DFT results

rhombohedral BiIrSe [#146]
functional: a Pourbaix diagram (r²SCAN+rVV10, with tabulated energies of ions and oxides)
highest atomic fraction in aqueous or gaseous species (excluding O and H atoms) at pH 7 over the potential range −0.7 to 0.7 V: 33 %
V(O-containing solid products)/V(parent) at maximum ΔG<sub>pbx</sub> over −0.7 to 0.7 V, pH 7: 0.0
maximum Pourbaix decomposition energy at pH 7 from −0.7 to 0.7 V: 0.40 eV atom⁻¹

Cd3ZnTe2Se2 [C2]
functional: a Pourbaix diagram (r²SCAN, with tabulated energies of ions and oxides)
highest atomic fraction in aqueous or gaseous species (excluding O and H atoms) at pH 7 over the potential range −0.7 to 0.7 V: 58 %
V(O-containing solid products)/V(parent) at maximum ΔG<sub>pbx</sub> over −0.7 to 0.7 V, pH 7: 0.6
maximum Pourbaix decomposition energy at pH 7 from −0.7 to 0.7 V: 0.61 eV atom⁻¹

orthorhombic Ag<sub>2</sub>BaSe<sub>4</sub>Sn [#23]
functional: a Pourbaix diagram (r²SCAN+rVV10, with tabulated energies of ions and oxides)
highest atomic fraction in aqueous or gaseous species (excluding O and H atoms) at pH 7 over the potential range −0.7 to 0.7 V: 75 %
V(O-containing solid products)/V(parent) at maximum ΔG<sub>pbx</sub> over −0.7 to 0.7 V, pH 7: 0.2
maximum Pourbaix decomposition energy at pH 7 from −0.7 to 0.7 V: 0.66 eV atom⁻¹

guanajuatite (bismuth selenide)
functional: a Pourbaix diagram (r²SCAN+rVV10, with tabulated energies of ions and oxides)
highest atomic fraction in aqueous or gaseous species (excluding O and H atoms) at pH 7 over the potential range −0.7 to 0.7 V: 60 %
V(O-containing solid products)/V(parent) at maximum ΔG<sub>pbx</sub> over −0.7 to 0.7 V, pH 7: 0.0
maximum Pourbaix decomposition energy at pH 7 from −0.7 to 0.7 V: 0.82 eV atom⁻¹

trigonal lanthanum oxyselenide [#164]
functional: a Pourbaix diagram (r²SCAN+rVV10, with tabulated energies of ions and oxides)
highest atomic fraction in aqueous or gaseous species (excluding O and H atoms) at pH 7 over the potential range −0.7 to 0.7 V: 100 %
V(O-containing solid products)/V(parent) at maximum ΔG<sub>pbx</sub> over −0.7 to 0.7 V, pH 7: 0.0
maximum Pourbaix decomposition energy at pH 7 from −0.7 to 0.7 V: 0.58 eV atom⁻¹

rhombohedral CuOSeY [#166]
functional: a Pourbaix diagram (r²SCAN+rVV10, with tabulated energies of ions and oxides)
highest atomic fraction in aqueous or gaseous species (excluding O and H atoms) at pH 7 over the potential range −0.7 to 0.7 V: 67 %
V(O-containing solid products)/V(parent) at maximum ΔG<sub>pbx</sub> over −0.7 to 0.7 V, pH 7: 0.3
maximum Pourbaix decomposition energy at pH 7 from −0.7 to 0.7 V: 0.41 eV atom⁻¹

tetragonal CdSe<sub>4</sub>SnTl<sub>2</sub> [#121]
functional: a Pourbaix diagram (r²SCAN+rVV10, with tabulated energies of ions and oxides)
highest atomic fraction in aqueous or gaseous species (excluding O and H atoms) at pH 7 over the potential range −0.7 to 0.7 V: 88 %
V(O-containing solid products)/V(parent) at maximum ΔG<sub>pbx</sub> over −0.7 to 0.7 V, pH 7: 0.2
maximum Pourbaix decomposition energy at pH 7 from −0.7 to 0.7 V: 0.61 eV atom⁻¹

tetragonal Bi<sub>2</sub>OS<sub>2</sub> [#129]
functional: a Pourbaix diagram (r²SCAN+rVV10, with tabulated energies of ions and oxides)
highest atomic fraction in aqueous or gaseous species (excluding O and H atoms) at pH 7 over the potential range −0.7 to 0.7 V: 50 %
V(O-containing solid products)/V(parent) at maximum ΔG<sub>pbx</sub> over −0.7 to 0.7 V, pH 7: 1.1
maximum Pourbaix decomposition energy at pH 7 from −0.7 to 0.7 V: 1.36 eV atom⁻¹

orthorhombic La<sub>4</sub>O<sub>4</sub>Se<sub>3</sub> [#38]
functional: a Pourbaix diagram (r²SCAN+rVV10, with tabulated energies of ions and oxides)
highest atomic fraction in aqueous or gaseous species (excluding O and H atoms) at pH 7 over the potential range −0.7 to 0.7 V: 100 %
V(O-containing solid products)/V(parent) at maximum ΔG<sub>pbx</sub> over −0.7 to 0.7 V, pH 7: 0.0
maximum Pourbaix decomposition energy at pH 7 from −0.7 to 0.7 V: 0.53 eV atom⁻¹

trigonal AgBiCd<sub>2</sub>Se<sub>4</sub> [#156]
functional: a Pourbaix diagram (r²SCAN, with tabulated energies of ions and oxides)
highest atomic fraction in aqueous or gaseous species (excluding O and H atoms) at pH 7 over the potential range −0.7 to 0.7 V: 69 %
V(O-containing solid products)/V(parent) at maximum ΔG<sub>pbx</sub> over −0.7 to 0.7 V, pH 7: 0.0
maximum Pourbaix decomposition energy at pH 7 from −0.7 to 0.7 V: 0.49 eV atom⁻¹

monoclinic Bi<sub>2</sub>CoIrSe<sub>2</sub> [#4]
functional: a Pourbaix diagram (r²SCAN+rVV10, with tabulated energies of ions and oxides)
highest atomic fraction in aqueous or gaseous species (excluding O and H atoms) at pH 7 over the potential range −0.7 to 0.7 V: 50 %
V(O-containing solid products)/V(parent) at maximum ΔG<sub>pbx</sub> over −0.7 to 0.7 V, pH 7: 1.0
maximum Pourbaix decomposition energy at pH 7 from −0.7 to 0.7 V: 0.60 eV atom⁻¹

monoclinic KSmPdO3 [C2/m]
functional: a Pourbaix diagram (r²SCAN, with tabulated energies of ions and oxides)
highest atomic fraction in aqueous or gaseous species (excluding O and H atoms) at pH 7 over the potential range −0.7 to 0.7 V: 67 %
V(O-containing solid products)/V(parent) at maximum ΔG<sub>pbx</sub> over −0.7 to 0.7 V, pH 7: 0.0
maximum Pourbaix decomposition energy at pH 7 from −0.7 to 0.7 V: 0.94 eV atom⁻¹

zinc-blende CdTe [F-43m]
functional: a Pourbaix diagram (r²SCAN, with tabulated energies of ions and oxides)
highest atomic fraction in aqueous or gaseous species (excluding O and H atoms) at pH 7 over the potential range −0.7 to 0.7 V: 50 %
V(O-containing solid products)/V(parent) at maximum ΔG<sub>pbx</sub> over −0.7 to 0.7 V, pH 7: 1.1
maximum Pourbaix decomposition energy at pH 7 from −0.7 to 0.7 V: 0.79 eV atom⁻¹

tetragonal HgK<sub>2</sub>Se<sub>4</sub>Sn [#121]
functional: a Pourbaix diagram (r²SCAN+rVV10, with tabulated energies of ions and oxides)
highest atomic fraction in aqueous or gaseous species (excluding O and H atoms) at pH 7 over the potential range −0.7 to 0.7 V: 88 %
V(O-containing solid products)/V(parent) at maximum ΔG<sub>pbx</sub> over −0.7 to 0.7 V, pH 7: 0.2
maximum Pourbaix decomposition energy at pH 7 from −0.7 to 0.7 V: 0.70 eV atom⁻¹

LuCuOSe [P4/nmm]
functional: a Pourbaix diagram (r²SCAN+rVV10, with tabulated energies of ions and oxides)
highest atomic fraction in aqueous or gaseous species (excluding O and H atoms) at pH 7 over the potential range −0.7 to 0.7 V: 67 %
V(O-containing solid products)/V(parent) at maximum ΔG<sub>pbx</sub> over −0.7 to 0.7 V, pH 7: 0.3
maximum Pourbaix decomposition energy at pH 7 from −0.7 to 0.7 V: 0.41 eV atom⁻¹

tetragonal Cd<sub>3</sub>Cu<sub>2</sub>Se<sub>4</sub> [#115]
functional: a Pourbaix diagram (r²SCAN+rVV10, with tabulated energies of ions and oxides)
highest atomic fraction in aqueous or gaseous species (excluding O and H atoms) at pH 7 over the potential range −0.7 to 0.7 V: 78 %
V(O-containing solid products)/V(parent) at maximum ΔG<sub>pbx</sub> over −0.7 to 0.7 V, pH 7: 0.2
maximum Pourbaix decomposition energy at pH 7 from −0.7 to 0.7 V: 0.40 eV atom⁻¹

trigonal Pb<sub>3</sub>Se<sub>4</sub>Tl<sub>2</sub> [#164]
functional: a Pourbaix diagram (r²SCAN+rVV10, with tabulated energies of ions and oxides)
highest atomic fraction in aqueous or gaseous species (excluding O and H atoms) at pH 7 over the potential range −0.7 to 0.7 V: 100 %
V(O-containing solid products)/V(parent) at maximum ΔG<sub>pbx</sub> over −0.7 to 0.7 V, pH 7: 0.0
maximum Pourbaix decomposition energy at pH 7 from −0.7 to 0.7 V: 0.40 eV atom⁻¹

orthorhombic BaHgS<sub>2</sub> [#26]
functional: a Pourbaix diagram (r²SCAN+rVV10, with tabulated energies of ions and oxides)
highest atomic fraction in aqueous or gaseous species (excluding O and H atoms) at pH 7 over the potential range −0.7 to 0.7 V: 75 %
V(O-containing solid products)/V(parent) at maximum ΔG<sub>pbx</sub> over −0.7 to 0.7 V, pH 7: 0.0
maximum Pourbaix decomposition energy at pH 7 from −0.7 to 0.7 V: 1.94 eV atom⁻¹

tetragonal O<sub>8</sub>Se<sub>2</sub>Zr<sub>5</sub> [#119]
functional: a Pourbaix diagram (r²SCAN, with tabulated energies of ions and oxides)
highest atomic fraction in aqueous or gaseous species (excluding O and H atoms) at pH 7 over the potential range −0.7 to 0.7 V: 29 %
V(O-containing solid products)/V(parent) at maximum ΔG<sub>pbx</sub> over −0.7 to 0.7 V, pH 7: 0.9
maximum Pourbaix decomposition energy at pH 7 from −0.7 to 0.7 V: 0.40 eV atom⁻¹

rhombohedral ordered Bi<sub>2</sub>Te<sub>1.5</sub>Se<sub>1.5</sub> [#160]
functional: a Pourbaix diagram (r²SCAN+rVV10, with tabulated energies of ions and oxides)
highest atomic fraction in aqueous or gaseous species (excluding O and H atoms) at pH 7 over the potential range −0.7 to 0.7 V: 60 %
V(O-containing solid products)/V(parent) at maximum ΔG<sub>pbx</sub> over −0.7 to 0.7 V, pH 7: 0.7
maximum Pourbaix decomposition energy at pH 7 from −0.7 to 0.7 V: 0.71 eV atom⁻¹